First-principles data

## BaCoIrO6 (P312)
PBEsol+SOC results
electronic DOS in a window of about ±0.4 eV centered on the Fermi energy: 0.535 states/eV per atom

## SrNiMnZn (R3m)
GGA-PBEsol results
remark: without LO-TO splitting
highest optical phonon frequency at Γ: 267 1/cm

## W2AlGaS8 (Cm)
DFT-LDA results
computed E_gap: 0.00 eV

## Hf4CuGa (I422)
GGA-PBEsol results
bulk modulus B: 128 GPa

## MgLa3Y2 (P4/mmm)
r2SCAN meta-GGA results
remark: doubtful: it relaxed to a cell whose proportions differ from the given one's by over 8%
cell volume per atom: 34.4 Å3/atom

## Nb3Ni2 (I4/mmm)
r2SCAN meta-GGA results
formation energy from the elements: -0.09 eV/atom

## Ti3Fe2Zn (P4/mmm)
HSE06 hybrid DFT results
bulk modulus B: 176 GPa

## Hf6Ga2C (P4/mmm), on the lattice of Ti6Ga2C
r2SCAN meta-GGA results
computed E_gap: 0.00 eV

## Ti4CoP (I422)
HISS results
electronic DOS in a window of about ±0.2 eV centered on the Fermi energy: 0.602 states/eV per atom

## Ba2CaWO6 (C2/m), -2% [001] uniaxial strain
DD-r²SCANH results
computed E_gap: 5.28 eV
lab value: unstrained Ba2CaWO6 (I4/m): band gap = 3.6 eV (powder, diffuse reflectance)

## ordered Mo0.5W0.5Ge2 (Cmmm), at 6 gigapascals
GGA-PBEsol results
cell volume per atom: 14.4 Å3/atom

## Zn2Ga2Sn2Bi5Sb (C2)
PET-OMat-S (machine-learned potential) results
cell volume per atom: 34.9 Å3/atom

## TaCo2B2 (I4/mmm), (110) in-plane biaxial strain of -2.25%
HSE03 results
electronic DOS in a window of about ±0.2 eV centered on the Fermi energy: 0.341 states/eV per atom
elastic strain energy: 22.96 meV/atom
average in-plane stress (tensile positive): -18.09 GPa

## ordered In0.25Al0.75As0.25Sb0.75 (Cm)
r²SCAN+D3(BJ) results
remark: doubtful
conduction-band effective mass: 0.13 m0

## Cd4SSeTe2 (R3m), +1% biaxial strain in the (0001) plane
Stillinger-Weber (force field) results
lowest zone-centre optic mode frequency (negative when imaginary): 41.79 1/cm

## Mo3CuAl2 (P2/m)
HSE06 hybrid DFT results
computed E_gap: 0.00 eV

## HfZn (P4/nmm)
MACE-MPA-0 (machine-learned potential) results
formation energy from the elements: -0.14 eV/atom

## 2H-ZnS, (10-10) in-plane biaxial strain of +2%
r2SCAN meta-GGA results
computed E_gap: 2.53 eV
lab value: unstrained ZnS (2H, P63mc): band gap = 3.91 eV (2 K, gap at Gamma)

## MgNi2Si2 (I4/mmm)
r2SCAN meta-GGA results
formation energy from the elements: -0.40 eV/atom

## Sr4PoS3 (Pm-3m)
optB88-vdW results
formation energy from the elements: -2.09 eV/atom

## ordered KAuSe0.5S1.5 (Amm2)
SevenNet-0 (machine-learned potential) results
formation energy from the elements: -0.59 eV/atom

## ZrSi4C5 (P3m1)
SevenNet-0 (machine-learned potential) results
polycrystalline shear modulus in the Voigt-Reuss-Hill approximation: 73.39 GPa
aggregate Young's modulus Y (VRH): 196.2 GPa
stiffness matrix element C11: 344.5 GPa
stiffness matrix element C12: 135.3 GPa
stiffness matrix element C13: 113.1 GPa
stiffness matrix element C33: 394.6 GPa

## SrAl2 (I4_1/amd)
HSE06 hybrid DFT results
computed E_gap: 0.00 eV

## CsKZrF6 (P312), (10-10) in-plane biaxial strain of -1.5%
HSEsol results
computed E_gap: 8.92 eV